Simulation summary

Y2Al3BN6 (No. 8) (at 4.5 GPa) was studied in PBE, where its theoretical band gap equals 2.2 eV.

Within MACE-MPA-0 (machine-learned potential), BaSrMn2O6 (barium strontium manganese oxide) (No. 225) (remark: not the ground state) is found to have a volume of 12 Å³/atom.

MnCoGe (manganese cobalt germanide) (No. 194) ((0001)-plane biaxial strain: +2%) was studied in PBEsol, where its volume equals 12 Å³/atom.

Cs2FeGaS4 (cesium iron gallium sulfide) (No. 5) ((001)-plane biaxial strain: -3%) was studied in WC, where its largest spin moment on one atom equals 3.505 μB.

Within PET-OMat-S+D3(BJ) (machine-learned potential), HfTiS4 (hafnium titanium sulfide) (No. 164) is found to have a volume of 20 Å³/atom.

Within PBE+D3(BJ), Sn2Pt2S7Se (No. 8) (+1.5% uniaxial strain parallel to [100]) is found to have a theoretical smallest direct gap of 1.257 eV.

Within PBE, alpha-MgSO4 (sheared by +3.6% between the [010] and [100] axes) is found to have a mean distance to the nearest neighbour of 1.574 Å, a shortest distance from O to its first shell of neighbours of 1.466 Å and a longest distance from O to its first shell of neighbours of 1.513 Å.

Within PET-OMAD-S (machine-learned potential), In3GaNAs3 (No. 6) is found to have a bulk modulus of 67 GPa.

Within LDA, Si2GeSn (No. 156) ((0001)-plane biaxial strain: -3%) is found to have a density of states within about 0.2 eV of the Fermi level of 0.226 states/eV per atom, an energy relative to the unstrained cell of 17.64 meV/atom and a mean in-plane stress, positive in tension of -4.176 GPa.

Within PBEsol, sinoite (Si2N2O) ((001)-plane biaxial strain: -0.8%) is found to have a longest distance from O to its first shell of neighbours of 1.630 Å and a strain normal to the (001) plane of 0.186 %.

cubic CsPbBr3 (Pm-3m) (-1.5% uniaxial strain along [110]) was studied in PET-OMAD-S (machine-learned potential), where its volume equals 40 Å³/atom. In the lab, unstrained CsPbBr3 (Pm-3m) shows a volume of 40.45 Å³/atom (diffraction).

Within SCAN, Pb2HfTiO6 (lead hafnium titanium oxide) (No. 99) ((001)-plane biaxial strain: +2%) is found to have a volume of 14 Å³/atom.